Task: estimate the DFT-r2SCAN result for Sb2AsSe2 (C2/m).
Answer: compression modulus 25 GPa

Task: estimate the DFT-r2SCAN result for CdBeGe2N4 (I-4).
Answer: compression modulus 179 GPa

Q: What does DFT-r2SCAN give for Ba3CrO6 (Cmc21)?
A: The compression modulus is 37 GPa.

Q: What does DFT-r2SCAN give for BaAlSiH (P3m1)?
A: The compression modulus is 53 GPa.

Q: What does DFT-r2SCAN give for wolfram (Im-3m)?
A: The compression modulus is 322 GPa.
As measured, it has a bulk modulus of 312 GPa.

Task: estimate the DFT-r2SCAN result for CrNiAs2 (P-3m1).
Answer: compression modulus 110 GPa

Task: estimate the DFT-r2SCAN result for Sc3CoO (Cmcm) (no spin).
Answer: compression modulus 120 GPa

Task: estimate the r2SCAN+rVV10 result for YTe2 (Immm).
Answer: compression modulus 52 GPa

Q: What does r2SCAN+D4 give for C12N2Br2F8 (P21/c)?
A: The compression modulus is 13 GPa.

Q: What does DFT-r2SCAN give for LaRu2Ge2 (I4/mmm)?
A: The compression modulus is 124 GPa.

Task: estimate the DFT-r2SCAN result for Ti6BAs2 (P-62m).
Answer: compression modulus 156 GPa

Q: What does r2SCAN+rVV10 give for silicon monotelluride (Cmc21)?
A: The compression modulus is 28 GPa.

Q: What does DFT-r2SCAN give for FeGa (Pmna)?
A: The compression modulus is 135 GPa.

Q: What does DFT-r2SCAN give for Fe13Ir3 (P4/mmm)?
A: The compression modulus is 206 GPa.

Task: estimate the DFT-r2SCAN result for Ta4Fe2N (Fd-3m).
Answer: compression modulus 240 GPa

Task: estimate the DFT-r2SCAN result for Mg14AlBi (P-6m2).
Answer: compression modulus 42 GPa

Q: What does DFT-r2SCAN give for Ti5Tc4Cu (P4/mmm)?
A: The compression modulus is 191 GPa.

Q: What does DFT-r2SCAN give for olivine-type Mg2SnS4?
A: The compression modulus is 55 GPa.

Task: estimate the r2SCAN+rVV10 result for Tl3SiTe3 (P-1).
Answer: compression modulus 21 GPa

Q: What does r2SCAN+rVV10 give for Nb3Tc2 (I4/mmm)?
A: The compression modulus is 241 GPa.

Task: estimate the r2SCAN+U result for Ti2VO4 (C2/m).
Answer: compression modulus 148 GPa

Task: estimate the r2SCAN+U result for alpha-diiron trioxide (R-3c).
Answer: compression modulus 215 GPa
Experimentally, it has a bulk modulus of 231 GPa (powder, X-ray diffraction under hydrostatic compression below 30 kbar).

Task: estimate the DFT-r2SCAN result for calcium tantalum gallium silicate (P321).
Answer: compression modulus 113 GPa

Q: What does r2SCAN+rVV10 give for RbHgAs (P63/mmc)?
A: The compression modulus is 31 GPa.

Task: estimate the DFT-r2SCAN result for Sc5GeS5 (C2/m).
Answer: compression modulus 83 GPa

Task: estimate the DFT-r2SCAN result for lead polonide (Fm-3m).
Answer: compression modulus 39 GPa

Task: estimate the DFT-r2SCAN result for AlTiN2 (R-3m).
Answer: compression modulus 281 GPa

Task: estimate the DFT-r2SCAN result for NiAs-type chromium monoselenide (P63/mmc).
Answer: compression modulus 85 GPa

Task: estimate the DFT-r2SCAN result for CoTa3S6 (P6322).
Answer: compression modulus 91 GPa

Task: estimate the DFT-r2SCAN result for ZrMnOs (Imma).
Answer: compression modulus 181 GPa

Q: What does DFT-r2SCAN give for TiMoB (Cmcm)?
A: The compression modulus is 233 GPa.

Q: What does DFT-r2SCAN give for BaNiGe (Pnma)?
A: The compression modulus is 46 GPa.